| Crystal | Space group | Theory | Remark | Result | observed |
|---|---|---|---|---|---|
| intermetallic LaScIr2 | Fm-3m | r²SCAN | the magnetic order is undecided | largest atomic moment 0.18 μB; magnetisation 0.04 T; size of the spin polarisation at Fermi level 14 %; lead of parallel spins over the best other order 2.7 meV per magnetic atom | - |
| Co2FeSi | Fm-3m | r²SCAN | - | largest atomic moment 3.10 μB; magnetisation 1.59 T; size of the spin polarisation at Fermi level 70 % | ordered moment 2.6 μB (L2_1 full Heusler, for Fe, 300 K, XMCD at L2), saturation magnetisation 1.508 T (L21) |
| intermetallic ThOs2Al | R-3m | r²SCAN | the magnetic order is undecided | largest atomic moment 0.57 μB; magnetisation 0.20 T; size of the spin polarisation at Fermi level 2 %; lead of parallel spins over the best other order 1 meV per magnetic atom | - |
| Ti5CuSb2 | I4/mcm | r²SCAN | the magnetic order is undecided | largest atomic moment 0.11 μB; magnetisation 0.04 T; size of the spin polarisation at Fermi level 17 %; lead of parallel spins over the best other order 0.0 meV per magnetic atom | - |
| BaNaSi2O6 | P4/mmm | r²SCAN | - | largest atomic moment 0.42 μB; magnetisation 0.00 T; size of the spin polarisation at Fermi level 0.0 %; lead of parallel spins over the best other order -8 meV per magnetic atom | - |
| intermetallic Zr2Co3Ni | R-3m | r²SCAN | - | largest atomic moment 1.55 μB; magnetisation 0.46 T; size of the spin polarisation at Fermi level 4 %; lead of parallel spins over the best other order 15 meV per magnetic atom | - |
| intermetallic Fe3Rh2Ga | P-3m1 | r2SCAN+rVV10 | - | largest atomic moment 3.18 μB; magnetisation 1.46 T; size of the spin polarisation at Fermi level 36 %; lead of parallel spins over the best other order 49 meV per magnetic atom | - |
| intermetallic ZrTc3Ga2 | P-3m1 | r²SCAN | - | largest atomic moment 0.70 μB; magnetisation 0.27 T; size of the spin polarisation at Fermi level 19 %; lead of parallel spins over the best other order 14.6 meV per magnetic atom | - |
| intermetallic LiMg2Zr | P4/mmm | r²SCAN | the magnetic order is undecided | largest atomic moment 0.55 μB; magnetisation 0.00 T; size of the spin polarisation at Fermi level 0.0 %; lead of parallel spins over the best other order -2.2 meV per magnetic atom | - |
| CsMnI3 (cesium manganese iodide) | P63/mmc | r2SCAN+U | - | largest atomic moment 4.62 μB; magnetisation 0.00 T; lead of parallel spins over the best other order -18 meV per magnetic atom | ordered moment 3.7 μB (for Mn, at a low temperature, by neutron scattering) |
| ScSn3SbTe3 | Pm-3m | r2SCAN+rVV10 | - | largest atomic moment 0.31 μB; magnetisation 0.02 T; size of the spin polarisation at Fermi level 28 %; lead of parallel spins over the best other order 12 meV per magnetic atom | - |
| Sc6Ni7Al16 | Fm-3m | r²SCAN | the magnetic order is undecided | largest atomic moment 0.17 μB; magnetisation 0.00 T; size of the spin polarisation at Fermi level 0.0 %; lead of parallel spins over the best other order -1 meV per magnetic atom | - |
| C15 Fe2Zr | Fd-3m | GGA-PBE | - | largest atomic moment 1.89 μB; magnetisation 0.82 T; size of the spin polarisation at Fermi level 10 %; lead of parallel spins over the best other order 75 meV per magnetic atom | ordered moment 2.11 μB (single crystal, for Fe, 4.2 K, polarized and unpolarized neutron diffraction), net moment 1.15 μB/atom (at 4.2 K, from the saturation magnetisation, on a single crystal) |
| strontium cobalt hydride (Sr2CoH4) | I4/mmm | r²SCAN | - | largest atomic moment 0.27 μB; magnetisation 0.00 T; size of the spin polarisation at Fermi level 0.0 %; lead of parallel spins over the best other order -47 meV per magnetic atom | - |
| YBeB | P-6m2 | r²SCAN | - | largest atomic moment 0.11 μB; magnetisation 0.09 T; size of the spin polarisation at Fermi level 34 %; lead of parallel spins over the best other order 39 meV per magnetic atom | - |
| yttrium palladium telluride (Y5PdTe4) | I4/m | r²SCAN | the magnetic order is undecided | largest atomic moment 0.04 μB; magnetisation 0.03 T; size of the spin polarisation at Fermi level 45 %; lead of parallel spins over the best other order 1 meV per magnetic atom | - |
| thorium iron silicide (Th2FeSi3) | P6/mmm | r²SCAN | - | largest atomic moment 1.95 μB; magnetisation 0.00 T; size of the spin polarisation at Fermi level 0.0 %; lead of parallel spins over the best other order -70 meV per magnetic atom | - |
| gallium chromium sulfide (GaCr3S6) | R3 | r²SCAN | - | largest atomic moment 2.77 μB; magnetisation 0.60 T; lead of parallel spins over the best other order 20 meV per magnetic atom | - |
| WOBr3 (tungsten oxytribromide) | P42nm | r²SCAN | - | largest atomic moment 0.32 μB; magnetisation 0.00 T; lead of parallel spins over the best other order -5 meV per magnetic atom | - |
| sodium lithium cobalt fluoride (Na2LiCoF6) | P-31m | r2SCAN+U | the magnetic order is undecided | largest atomic moment 3.14 μB; magnetisation 0.00 T; lead of parallel spins over the best other order 0.0 meV per magnetic atom | - |
| Ti2Cr2CN3 | R-3m | r²SCAN | - | largest atomic moment 2.35 μB; magnetisation 0.00 T; size of the spin polarisation at Fermi level 0.0 %; lead of parallel spins over the best other order -107 meV per magnetic atom | - |
| copper nickel oxide (CuNi3O4) | I4/mmm | r2SCAN+U | - | largest atomic moment 1.66 μB; magnetisation 0.00 T; size of the spin polarisation at Fermi level 0.0 % | - |
| intermetallic Lu3YOs2 | P4/mmm | r²SCAN | the magnetic order is undecided | largest atomic moment 0.10 μB; magnetisation 0.02 T; size of the spin polarisation at Fermi level 3 %; lead of parallel spins over the best other order 2 meV per magnetic atom | - |
| NaOsO3 | Pm-3m | r²SCAN | - | largest atomic moment 0.98 μB; magnetisation 0.00 T; lead of parallel spins over the best other order -172 meV per magnetic atom | NaOsO3 (perovskite, Pnma): ordered moment 1 μB (for Os) |